First-principles data

band alignment in G0W0 (on r2SCAN's bands) gives a (112)-oriented post-perovskite MgSiO3 surface an E_vac − E_VBM at the G0W0 level of 9.53 eV and an EA (G0W0, most stable surface) of 0.91 eV.
band alignment in G0W0 (on r2SCAN's bands) gives a (110)-oriented MgCd3Se4 surface (P-43m) an E_vac − E_VBM at the G0W0 level of 7.11 eV and an EA (G0W0, most stable surface) of 4.73 eV.
G0W0@r2SCAN, with the vacuum from r2SCAN gives a (110)-oriented BaSrTi2O6 surface (I4mm) (remark: from the mean of two faces 3.3 eV apart) an E_vac − E_VBM at the G0W0 level of 5.74 eV and a G0W0 electron affinity of 2.18 eV.
band alignment in G0W0 (on r2SCAN's bands) gives a (100)-oriented CuAu-I ordered InGaAs2 surface (P-4m2) an E_vac − E_VBM at the G0W0 level of 5.57 eV, a G0W0 electron affinity of 4.87 eV, a height of the G0W0 conduction band minimum above the proton reduction level at pH 7 of -0.85 eV, a G0W0 driving force for oxygen evolution at pH 7 of 0.32 eV and a lesser of the water reduction and oxidation margins at pH 7 from G_0W_0 band edges of the most stable face of -0.85 eV.
band alignment in G0W0 (on r2SCAN's bands) predicts that a (110)-oriented MgCdGe2P4 surface (I-4) has an E_vac − E_VBM at the G0W0 level of 6.13 eV, a G0W0 electron affinity of 3.86 eV, a height of the G0W0 conduction band minimum above the proton reduction level at pH 7 of 0.17 eV, a G0W0 driving force for oxygen evolution at pH 7 of 0.87 eV and a lesser of the water reduction and oxidation margins at pH 7 from G_0W_0 band edges of the most stable face of 0.17 eV.
band alignment in G0W0 (on r2SCAN's bands) predicts that the (001) surface of ScSbS3 (Pnma) has an E_vac − E_VBM at the G0W0 level of 6.78 eV and an EA (G0W0, most stable surface) of 4.46 eV.
band alignment in G0W0 (on r2SCAN's bands) predicts that a (100)-oriented orthorhombic CdP2 surface has an E_vac − E_VBM at the G0W0 level of 5.45 eV and an EA (G0W0, most stable surface) of 3.30 eV.
Experiment gives the (110) surface of GaAs (F-43m) an ionisation energy of 5.56 eV ((110) face) and an electron affinity of 4.07 eV (single crystal, (110) face, photoelectric threshold minus gap). G0W0@r2SCAN, with the vacuum from r2SCAN predicts that a (110)-oriented GaAs surface (against: water) has an E_vac − E_VBM at the G0W0 level of 5.71 eV and a G0W0 electron affinity of 4.28 eV.
band alignment in G0W0 (on r2SCAN's bands) gives a (001)-oriented AgTaO3 surface (C2/m) (remark: about 1.4 eV more on a face of like energy) an E_vac − E_VBM at the G0W0 level of 6.81 eV and a G0W0 electron affinity of 3.29 eV.
band alignment in G0W0 (on r2SCAN's bands) gives a (110)-oriented MgTe surface (F-43m) (atoms: as cut) an E_vac − E_VBM at the G0W0 level of 6.40 eV and a G0W0 electron affinity of 2.23 eV.
band alignment in G0W0 (on r2SCAN's bands) predicts that a (010)-oriented Ga2MoO6 surface (Pbcn) has an E_vac − E_VBM at the G0W0 level of 7.39 eV and an EA (G0W0, most stable surface) of 4.13 eV.
band alignment in G0W0 (on r2SCAN's bands) gives the (100) surface of Cd(C4H4N2)(SCN)2 (C2/m) an E_vac − E_VBM at the G0W0 level of 7.83 eV and an EA (G0W0, most stable surface) of 3.17 eV.